As measured, LaNbO4 (monoclinic fergusonite, C2/c) has a band gap of 4.35 eV (powder, UV-vis diffuse reflectance).
Q: What does HSE06 give for LaNbO4 (P2/c)?
A: The calculated direct band gap is 5.22 eV.